First-principles data

cubic HfCaO₃, at 6 GPa | GW (G0W0 from LDA) | computed band-gap energy: 5.80 eV
Zn₃MgO₄ (#1), Cm order with 42% unlike pairs | HSE06@PBE | computed band-gap energy: 3.12 eV [experiment: Zn3MgO4 (alloy, P63mc): band gap = 3.83 eV (film, optical absorption)]
willemite-II Si₃N₄ | LDA | computed band-gap energy: 3.88 eV [experiment: Si3N4 (amorphous): band gap = 5.0 eV (stoichiometric)]
Li2AgSb (F-43m) | r2SCAN (remark: doubtful) | computed band-gap energy: 0.74 eV
BiLiCl₄, 2D sheet | HSE06@PBE | computed band-gap energy: 3.83 eV
Al4P3Sb (Amm2) | PBEsol | computed band-gap energy: 0.28 eV
Ga₃PdSr (#63), +1% uniaxial strain along [100] | WC | computed band-gap energy: 0.00 eV
GeVS₂Se₂, 2D sheet | PBEsol | computed band-gap energy: 0.00 eV
Au2BiAsO8 (C2), +1% uniaxial strain along [100] | HSE06@PBE | computed band-gap energy: 2.44 eV
AuSbSeTe (#156) | PBE0 | computed band-gap energy: 0.00 eV
MoSeTe (#187), -4.5% biaxial strain in the (0001) plane | HSE06@PBE | computed band-gap energy: 0.58 eV
CdZnS2 (R3m) | rSCAN | computed band-gap energy: 1.76 eV
Hf₂PbBaO₆ (#38) | HSE06 | computed band-gap energy: 5.08 eV
TlBr (#216) | HSE06@PBE | computed band-gap energy: 3.72 eV [experiment: TlBr (CsCl type, Pm-3m): band gap = 2.68 eV]
PtCrS₄ (#10) | LDA (VWN) | computed band-gap energy: 0.00 eV
ScAg2Mg (Fm-3m), -1.2% biaxial strain in the (110) plane | WC | computed band-gap energy: 0.00 eV
CaMg₂SrH₈ (#164), on the lattice of SrMg2FeH8 | HSE03 | computed band-gap energy: 0.99 eV
wurtzite AlSb | GW (G0W0 from PBE) | computed band-gap energy: 1.71 eV [experiment: AlSb (zincblende, F-43m): band gap = 1.58 eV (300 K)]
PtSe₂, 2D sheet | HSE06 | computed band-gap energy: 1.95 eV
In₄TeSeS₂ (#6), -2.25% biaxial strain in the (001) plane | PBE+D3(BJ) | computed band-gap energy: 0.15 eV
LiBr, 2D sheet, +3.2% biaxial strain in its plane | PBE+SOC | computed band-gap energy: 5.11 eV
Ba2ScTaO6 (P4/mmm) | WC | computed band-gap energy: 1.11 eV [experiment: Ba2ScTaO6 (Fm-3m): band gap = 4.66 eV (powder, diffuse reflectance)]
TiHfO₄ (#88) | rSCAN | computed band-gap energy: 3.61 eV [experiment: TiHfO4 (orthorhombic, Pbcn): optical gap = 3.42 eV (nanostructure, nanocrystalline sputtered film, allowed indirect transition, optical transmission)]
CdK₂F₂Cl₂ (#123) | r2SCAN | computed band-gap energy: 4.11 eV